Simulation summary

Calculations on C15H17ClN2 (P-1) with r2SCAN+rVV10 shifted to the HSE06 gap yield an E_onset (direct absorption, α = 1/μm) of 4.53 eV, a calculated optical absorption onset relative to Eg of 0.11 eV, an E_onset (direct absorption, α = 10/μm) of 4.64 eV, an α_direct at λ = 589 nm of 0.00 per μm and a maximum theoretical PV efficiency for a 0.5-micrometer-thick absorber (direct absorption only) of 0.0 %.

With r2SCAN, we obtain for Sr2NiGe3 (Pmm2) a Sr-4d N(EF) per eV per Sr atom of 0.31, a Ni-3d N(EF) per eV per Ni atom of 0.64, a Ge-4s N(EF) per eV per Ge atom of 0.019 and a Ge-4p N(EF) per eV per Ge atom of 0.31.

With r2SCAN+U+rVV10, we obtain for NaBiVCl6 (P-31c) an electron effective mass m* of 3.50 m₀.

With r2SCAN+U, we obtain for Na3UI2Br6 (C2/m) a mh at 10° to [100] of 7.8 m₀ and an effective hole mass parallel to b of 20 m₀.

Calculations on La4Sn2C (I4/mmm) with r2SCAN yield a solar-weighted absorptance of an optically thick sample of 55 %, a T_vis of a 10 nm film of 33 %, a width of the energy range where the principal components of Re ε differ in sign of 0.00 eV and an average interband ε₂ between 800 and 2500 nm of 20.

With r2SCAN+U, we obtain for K3PuBr6 (R-3) a ΔHf of -2.00 eV atom⁻¹.

Experimentally, C11H10N2O (Cc) has a volume of 9.09 Å³/atom (273 K, diffraction). With r2SCAN+rVV10, we obtain for C11H10N2O (Cc) a volume of 8.6 Å3/atom.

With r2SCAN, we obtain for TlBi2InO6 (R3) a ΔE_hull of 35 meV/atom, a cohesive energy Ec of 3.87 eV atom⁻¹, a density of 9.20 g/cm³ and a formation energy per atom including spin-orbit coupling of -1.164 eV atom⁻¹.

Calculations on C20H24N2O6 (P-1) with r2SCAN + SOC yield a magnitude of the valence-band spin splitting of 0.00 meV, a linear spin-splitting coefficient for holes of 0.00 eV Å, a CB spin splitting of 0.00 meV and a spin-splitting coefficient αCB of 0.00 eV Å.

With r2SCAN, we obtain for V3MoMn2 (P4/mmm) a magnitude of the Mn quadrupole coupling constant of 13.1 MHz and a highest NQR transition frequency for Mn of 3.92 MHz.

Calculations on LiZnPdF6 (P42nm) with r2SCAN yield a ΔE_hull of 26 meV/atom, a cohesive energy Ec of 3.60 eV atom⁻¹ and a density of 4.75 g/cm³.

With r2SCAN+rVV10, we obtain for CH3Cl3Sn (Pnma) an average QTAIM atomic volume of Sn of 16.5 Å^3, an average QTAIM atomic volume of C of 13.5 Å^3, an average QTAIM atomic volume of H of 6.4 Å^3 and an average QTAIM atomic volume of Cl of 33.0 Å^3.